| compound | symmetry | case | measured | method | result |
|---|---|---|---|---|---|
| Ta4Ru3Al(110) surface | P4/mmm, no. 123 | 10.6 Å thick layer | - | HSEsol | work function 4.6 eV |
| Y2ZnO4 | C2/m, no. 12 | - | - | HISS | calculated largest eigenvalue gap in the neighborhood of the Fermi level 5.492 eV; calculated electronic gap between occupied and empty levels 5.492 eV |
| InGaPSb(100) surface | Pmm2, no. 25 | 14.7 Å thick layer | - | SOGGA | ionization energy 4.4 eV |
| AgHS(110) surface | Ama2, no. 40 | 10.8 Å thick layer | - | DFT-r2SCAN | ionization energy 5.5 eV |
| NiC2N2S2 | C2/m, no. 12 | - | ordered moment 1.75 μB (for Ni, at 1.5 K, by neutron diffraction, on a powder) | r2SCAN+rVV10 | highest spin moment of any atom 1.490 μ_B |
| scheelite-type RbO4I(001) surface | - | 12.9 Å thick layer | - | DFT-PBEsol | CBM depth below vacuum 5.2 eV |
| SrZn3Ga | I4mm, no. 107 | Sn_Ga, 1 of 5 replaced | - | DFT-HSE06 | energy of substitution -0.2 eV |
| Ba3Ga4Si2 | C2/m, no. 12 | Si_i⁰, supercell size: 27 atoms, reference: pure elements | - | DFT-PBEsol | defect formation enthalpy ΔHf 1.0 eV |